With r2SCAN+rVV10, we obtain for C18H16BNO4 [Cc] a mean electron mass of 31.00 electron masses.
Calculations on monoclinic Na2CoV2O4F6·2H2O [P2_1/c] with r2SCAN+U yield a mean electron mass of 7.10 electron masses.
With DFT (r2SCAN), we obtain for rhombohedral magnesium manganese scandium sulfide (MgMnSc4S8) [R3m] a mean electron mass of 0.92 electron masses.
With DFT (r2SCAN), we obtain for orthorhombic Y-Nb-Rh-Bi compound YNbRh2Bi2 [Pmn2_1] a mean electron mass of 0.95 electron masses.
Calculations on triclinic NbSeSBr2 [P-1] with r2SCAN+rVV10 yield a mean electron mass of 1.80 electron masses.
With DFT (r2SCAN), we obtain for zircon-type PaSiO4 a mean electron mass of 11.00 electron masses.
With r2SCAN+U, we obtain for monoclinic NaFeCmWO6 [P2_1] a mean electron mass of 4.80 electron masses.
Calculations on monoclinic Ag2WTe4O12 [C2/c] with DFT (r2SCAN) yield a mean electron mass of 3.40 electron masses.
With DFT (r2SCAN), we obtain for Ga2O3 [Cmc21] a mean electron mass of 0.36 electron masses. Measurements on Ga2O3 (beta, monoclinic, C2/m) find an electron mass of 0.28 m_e.
Calculations on WMoO6 [Amm2] with DFT (r2SCAN) yield a mean electron mass of 0.54 electron masses.
With DFT (r2SCAN), we obtain for Mg2WMoN4 [P-6m2] a mean electron mass of 0.64 electron masses.
With DFT (r2SCAN), we obtain for triclinic niobium molybdenum oxide (Nb12MoO33) [P1] a mean electron mass of 0.94 electron masses.
Calculations on triclinic bismuth aluminum bromide (BiAlBr6) [P-1] with r2SCAN+rVV10 yield a mean electron mass of 0.95 electron masses.
Calculations on (C3H6O)(Br2) [C2/c] with r2SCAN+rVV10 yield a mean electron mass of 2.10 electron masses.
Calculations on rhombohedral cesium potassium gold phosphide (CsK2Au3P2) [R-3m] with r2SCAN+rVV10 yield a mean electron mass of 0.29 electron masses.
Calculations on NaEuSiO4 [Pnma] with DFT (r2SCAN) yield a mean electron mass of 18.00 electron masses.